First-principles data

1. Mo5B3 in Fmmm, substitutional Ga impurity at the B site (10-fold site), sublattice concentration 1/12: r2SCAN a-axis length 8.390 Å, b-axis lattice constant 8.398 Å, unit-cell parameter c 10.91 Å, mean dopant-site bond length (CN = 10) 2.612 Å, relative variation of the volume per atom 2.309 %
2. ditungsten trinitride in P6_3/mmc, substitutional Br impurity at the N site (3-fold site), sublattice concentration 1/24: r2SCAN+D3(BJ) a-axis length 2.890 Å, unit-cell parameter c 16.09 Å, mean dopant-site bond length (CN = 3) 2.582 Å, relative variation of the volume per atom 4.749 %
3. NiIrFeNb in Pmmm, substitutional Li impurity at the Ni site, sublattice concentration 1/8: r2SCAN a-axis length 3.759 Å, b-axis lattice constant 3.787 Å, unit-cell parameter c 3.775 Å, mean dopant-site bond length (CN = 12) 2.686 Å, relative variation of the volume per atom 0.300 %
4. MgSr2TeO6 in C2/m, substitutional Se impurity at the O site (5-fold site), sublattice concentration 1/24: HSE06 a-axis length 10.00 Å, b-axis lattice constant 5.603 Å, unit-cell parameter c 5.639 Å, mean dopant-site bond length (CN = 2) 2.424 Å, relative variation of the volume per atom 5.402 %
5. Al2MnMo3C2 in P3m1: PBEsol a-axis length 2.966 Å, unit-cell parameter c 13.09 Å, density ρ 7.003 g cm⁻³, avg. NN distance rNN 2.213 Å, smallest interatomic separation 1.941 Å
6. Hg3Te2Cl2 in I2_13: r2SCAN a-axis length 9.489 Å [experiment: a = 9.326 Å]
7. cadmium metastannate in R3c: HSE06 a-axis length 5.515 Å, unit-cell parameter c 14.06 Å
8. CuTa5 in C2/m: r2SCAN a-axis length 10.25 Å, b-axis lattice constant 3.401 Å, unit-cell parameter c 6.190 Å, density ρ 15.67 g cm⁻³, avg. NN distance rNN 2.782 Å, conventional-cell β 108.0 deg
9. Ir4La2AsP3 in P-4m2: r2SCAN a-axis length 4.221 Å, unit-cell parameter c 9.760 Å
10. chalcopyrite zinc tin nitride in I-42d: r2SCAN a-axis length 4.747 Å, unit-cell parameter c 9.569 Å
11. Zn3LaN3 in P6_3/mmc: r2SCAN a-axis length 3.497 Å, unit-cell parameter c 17.64 Å
12. AlGa5P5Sb in Pmm2, substitutional N impurity at the P site (site 2 of 5), sublattice concentration 1/20: r2SCAN a-axis length 3.908 Å, b-axis lattice constant 3.914 Å, unit-cell parameter c 16.58 Å, mean dopant-site bond length (CN = 4) 2.065 Å, relative variation of the volume per atom -2.198 %
13. MoW2Nb2Ta in Amm2: r2SCAN a-axis length 3.209 Å, b-axis lattice constant 4.532 Å, unit-cell parameter c 13.82 Å, density ρ 13.72 g cm⁻³, avg. NN distance rNN 2.759 Å, smallest interatomic separation 2.726 Å
14. tetragonal zircon BiVO4 in I41/amd, Co substituting for Bi, 1 in 8: r2SCAN a-axis length 7.192 Å, unit-cell parameter c 6.473 Å, relative variation of the volume per atom -2.558 %
15. OsNbLi2O6 in R-3, substitutional Ta impurity at the Os site, sublattice concentration 1/4: r2SCAN (remark: not the ground state) a-axis length 5.133 Å, unit-cell parameter c 13.65 Å, mean dopant-site bond length (CN = 6) 1.976 Å, relative variation of the volume per atom 0.668 %
16. Zn3Be3SeTe5 in P3m1, substitutional Bi impurity at the Te site (site 5 of 5), sublattice concentration 1/15: r2SCAN a-axis length 4.086 Å, unit-cell parameter c 20.47 Å, mean dopant-site bond length (CN = 4) 2.621 Å, relative variation of the volume per atom 0.075 %